DFT results

| Compound | Symmetry | Functional | Result | expt. |
|---|---|---|---|---|
| C14H11BrClNO | P-1 | r²SCAN+rVV10 shifted to the HSE06 gap | static refractive index n(0) 1.92; ε∞ 3.69; real part of the complex refractive index at 589 nm 2.08; zero-frequency electronic birefringence Δn(0) 0.675; optical anisotropy Δn (589 nm) 0.940; lowest photon energy with direct absorption coefficient α_dir ≥ 1 μm⁻¹ 2.93 eV | - |
| C15H18BrNO3 | P21 | r²SCAN+rVV10 shifted to the HSE06 gap | static refractive index n(0) 1.70; ε∞ 2.90; real part of the complex refractive index at 589 nm 1.73; zero-frequency electronic birefringence Δn(0) 0.112; optical anisotropy Δn (589 nm) 0.125; V-number 31 | - |
| AgF6InPd | P42nm | r²SCAN shifted to the HSE06 gap | static refractive index n(0) 1.66; ε∞ 2.74; real part of the complex refractive index at 589 nm 1.72; zero-frequency electronic birefringence Δn(0) 0.015; optical anisotropy Δn (589 nm) 0.012; V-number 8.1 | - |
| Br6In2NaNp | R3 | r²SCAN+rVV10 shifted to the HSE06 gap | static refractive index n(0) 1.90; ε∞ 3.61; real part of the complex refractive index at 589 nm 1.95; zero-frequency electronic birefringence Δn(0) 0.008; optical anisotropy Δn (589 nm) 0.006; V-number 25 | - |
| Cl3F2Pu2 | C2/m | r²SCAN shifted to the HSE06 gap | static refractive index n(0) 3.43; ε∞ 11.8; real part of the complex refractive index at 589 nm 1.91; zero-frequency electronic birefringence Δn(0) 3.221; optical anisotropy Δn (589 nm) 0.407; lowest photon energy with direct absorption coefficient α_dir ≥ 1 μm⁻¹ 0.38 eV | - |
| Be3Cd4O12SeSi3 | P-43n | r²SCAN shifted to the HSE06 gap | static refractive index n(0) 1.78; ε∞ 3.16; real part of the complex refractive index at 589 nm 1.81; V-number 34; lowest photon energy with direct absorption coefficient α_dir ≥ 1 μm⁻¹ 4.47 eV; calculated absorption onset energy minus bandgap 0.06 eV | - |
| K2Pt | Fm-3m | r²SCAN shifted to the HSE06 gap + SOC | static refractive index n(0) 2.34; ε∞ 5.50; real part of the complex refractive index at 589 nm 3.01; lowest photon energy with direct absorption coefficient α_dir ≥ 1 μm⁻¹ 1.89 eV; calculated absorption onset energy minus bandgap 0.08 eV; lowest photon energy with direct absorption coefficient α_dir ≥ 10 μm⁻¹ 2.17 eV | - |
| AlFH4K2 | P4/mmm | r²SCAN shifted to the HSE06 gap | static refractive index n(0) 1.56; ε∞ 2.42; real part of the complex refractive index at 589 nm 1.58; zero-frequency electronic birefringence Δn(0) 0.065; optical anisotropy Δn (589 nm) 0.077; V-number 30 | - |
| C28H8F10S4 | P-1 | r²SCAN+rVV10 shifted to the HSE06 gap | static refractive index n(0) 2.19; ε∞ 4.78; zero-frequency electronic birefringence Δn(0) 1.224; optical anisotropy Δn (589 nm) 3.504; lowest photon energy with direct absorption coefficient α_dir ≥ 1 μm⁻¹ 1.94 eV; calculated absorption onset energy minus bandgap 0.09 eV | - |
| Li3RaP2 | C2/m | r²SCAN shifted to the HSE06 gap | static refractive index n(0) 2.76; ε∞ 7.61; real part of the complex refractive index at 589 nm 3.09; zero-frequency electronic birefringence Δn(0) 0.148; optical anisotropy Δn (589 nm) 0.099; lowest photon energy with direct absorption coefficient α_dir ≥ 1 μm⁻¹ 1.68 eV | - |
| germanium monosulfide (GeS) | P3m1 | r²SCAN+rVV10 shifted to the HSE06 gap | static refractive index n(0) 2.77; ε∞ 7.67; real part of the complex refractive index at 589 nm 3.04; zero-frequency electronic birefringence Δn(0) 0.253; optical anisotropy Δn (589 nm) 0.259; lowest photon energy with direct absorption coefficient α_dir ≥ 1 μm⁻¹ 2.78 eV | GeS (Pnma): refractive index = 3.267 (at 589 nm), electronic permittivity = 14.8 (along c) |
| Co4LiSb4V3 | I-42m | r²SCAN shifted to the HSE06 gap | static refractive index n(0) 4.39; ε∞ 19.3; real part of the complex refractive index at 589 nm 6.66; zero-frequency electronic birefringence Δn(0) 0.006; optical anisotropy Δn (589 nm) 0.024; lowest photon energy with direct absorption coefficient α_dir ≥ 1 μm⁻¹ 1.68 eV | - |
| AlBiSe3 | Ama2 | r²SCAN shifted to the HSE06 gap + SOC | static refractive index n(0) 3.00; ε∞ 9.02; real part of the complex refractive index at 589 nm 3.89; zero-frequency electronic birefringence Δn(0) 0.084; optical anisotropy Δn (589 nm) 0.216; lowest photon energy with direct absorption coefficient α_dir ≥ 1 μm⁻¹ 1.88 eV | - |
| H6IrK2Li | P-3m1 | r²SCAN shifted to the HSE06 gap | static refractive index n(0) 1.74; ε∞ 3.04; real part of the complex refractive index at 589 nm 1.78; zero-frequency electronic birefringence Δn(0) 0.047; optical anisotropy Δn (589 nm) 0.054; V-number 29 | - |
| La2N6P2Ti | R-3m | r²SCAN shifted to the HSE06 gap | static refractive index n(0) 2.72; ε∞ 7.42; real part of the complex refractive index at 589 nm 2.93; zero-frequency electronic birefringence Δn(0) 0.148; optical anisotropy Δn (589 nm) 0.132; lowest photon energy with direct absorption coefficient α_dir ≥ 1 μm⁻¹ 2.57 eV | - |
| BiMgRbTe3 | P21/m | r²SCAN+rVV10 shifted to the HSE06 gap | static refractive index n(0) 2.88; ε∞ 8.31; real part of the complex refractive index at 589 nm 3.61; zero-frequency electronic birefringence Δn(0) 0.353; optical anisotropy Δn (589 nm) 0.986; lowest photon energy with direct absorption coefficient α_dir ≥ 1 μm⁻¹ 2.21 eV | - |
| GeLi4O10SiV2 | P-4m2 | r²SCAN+U shifted to the HSE06 gap | static refractive index n(0) 1.81; ε∞ 3.27; real part of the complex refractive index at 589 nm 1.84; zero-frequency electronic birefringence Δn(0) 0.114; optical anisotropy Δn (589 nm) 0.120; V-number 44 | - |
| ClI2RbSr | P4/mmm | r²SCAN+rVV10 shifted to the HSE06 gap | static refractive index n(0) 1.72; ε∞ 2.95; real part of the complex refractive index at 589 nm 1.75; zero-frequency electronic birefringence Δn(0) 0.041; optical anisotropy Δn (589 nm) 0.048; V-number 27 | - |
| BaPbS4Si | P21/m | r²SCAN shifted to the HSE06 gap + SOC | static refractive index n(0) 2.47; ε∞ 6.12; real part of the complex refractive index at 589 nm 2.64; zero-frequency electronic birefringence Δn(0) 0.084; optical anisotropy Δn (589 nm) 0.098; V-number 11 | - |
| Mo2Te3S | P3m1 | r²SCAN+rVV10 shifted to the HSE06 gap | static refractive index n(0) 3.91; ε∞ 15.3; real part of the complex refractive index at 589 nm 5.24; zero-frequency electronic birefringence Δn(0) 0.834; optical anisotropy Δn (589 nm) 1.729; lowest photon energy with direct absorption coefficient α_dir ≥ 1 μm⁻¹ 1.48 eV | - |
| Ca2OP2Ra2 | I4/mmm | r²SCAN+rVV10 shifted to the HSE06 gap | static refractive index n(0) 2.66; ε∞ 7.09; real part of the complex refractive index at 589 nm 2.88; zero-frequency electronic birefringence Δn(0) 0.176; optical anisotropy Δn (589 nm) 0.028; lowest photon energy with direct absorption coefficient α_dir ≥ 1 μm⁻¹ 1.20 eV | - |
| cobalt manganite (CoMn2O4) | P1 | r²SCAN+U shifted to the HSE06 gap | static refractive index n(0) 2.22; ε∞ 4.93; real part of the complex refractive index at 589 nm 2.50; zero-frequency electronic birefringence Δn(0) 0.374; optical anisotropy Δn (589 nm) 0.469; lowest photon energy with direct absorption coefficient α_dir ≥ 1 μm⁻¹ 2.09 eV | - |
| AmF7Pb | P21 | r²SCAN shifted to the HSE06 gap | static refractive index n(0) 1.76; ε∞ 3.10; real part of the complex refractive index at 589 nm 2.34; zero-frequency electronic birefringence Δn(0) 0.046; optical anisotropy Δn (589 nm) 0.402; lowest photon energy with direct absorption coefficient α_dir ≥ 1 μm⁻¹ 1.99 eV | - |
| C10H12O4S | P21 | r²SCAN+rVV10 shifted to the HSE06 gap | static refractive index n(0) 1.69; ε∞ 2.86; real part of the complex refractive index at 589 nm 1.72; zero-frequency electronic birefringence Δn(0) 0.135; optical anisotropy Δn (589 nm) 0.152; V-number 32 | - |
| F6LiNbRb | P-31c | r²SCAN shifted to the HSE06 gap | static refractive index n(0) 1.44; ε∞ 2.07; real part of the complex refractive index at 589 nm 1.45; zero-frequency electronic birefringence Δn(0) 0.002; optical anisotropy Δn (589 nm) 0.002; lowest photon energy with direct absorption coefficient α_dir ≥ 1 μm⁻¹ 7.24 eV | - |
| C21H17AsO | P21 | r²SCAN+rVV10 shifted to the HSE06 gap | static refractive index n(0) 1.92; ε∞ 3.70; real part of the complex refractive index at 589 nm 2.04; zero-frequency electronic birefringence Δn(0) 0.409; optical anisotropy Δn (589 nm) 0.592; V-number 7.9 | - |
| PbMgCdF6 | P-31c | r²SCAN shifted to the HSE06 gap | static refractive index n(0) 1.58; ε∞ 2.50; real part of the complex refractive index at 589 nm 1.60; zero-frequency electronic birefringence Δn(0) 0.011; optical anisotropy Δn (589 nm) 0.011; V-number 45 | - |
| AlInO5Sr2 | Cmc21 | r²SCAN shifted to the HSE06 gap | static refractive index n(0) 1.84; ε∞ 3.37; real part of the complex refractive index at 589 nm 1.87; zero-frequency electronic birefringence Δn(0) 0.033; optical anisotropy Δn (589 nm) 0.034; V-number 40 | - |
| AuBiO2 | C2/m | r²SCAN shifted to the HSE06 gap + SOC | static refractive index n(0) 2.52; ε∞ 6.36; real part of the complex refractive index at 589 nm 2.75; zero-frequency electronic birefringence Δn(0) 0.169; optical anisotropy Δn (589 nm) 0.238; lowest photon energy with direct absorption coefficient α_dir ≥ 1 μm⁻¹ 2.29 eV | - |
| LiBa4CuO4(CO3)2 | I-42m | r²SCAN shifted to the HSE06 gap | static refractive index n(0) 1.88; ε∞ 3.53; real part of the complex refractive index at 589 nm 1.93; zero-frequency electronic birefringence Δn(0) 0.099; optical anisotropy Δn (589 nm) 0.143; V-number 20 | - |
| As2Ba2Cd2O | P63/mmc | r²SCAN+rVV10 shifted to the HSE06 gap | static refractive index n(0) 3.04; ε∞ 9.21; real part of the complex refractive index at 589 nm 3.45; zero-frequency electronic birefringence Δn(0) 0.544; optical anisotropy Δn (589 nm) 0.709; lowest photon energy with direct absorption coefficient α_dir ≥ 1 μm⁻¹ 1.05 eV | - |
| ErAlTeO6 | P-31c | r²SCAN shifted to the HSE06 gap | static refractive index n(0) 1.83; ε∞ 3.34; real part of the complex refractive index at 589 nm 1.85; zero-frequency electronic birefringence Δn(0) 0.038; optical anisotropy Δn (589 nm) 0.040; V-number 55 | - |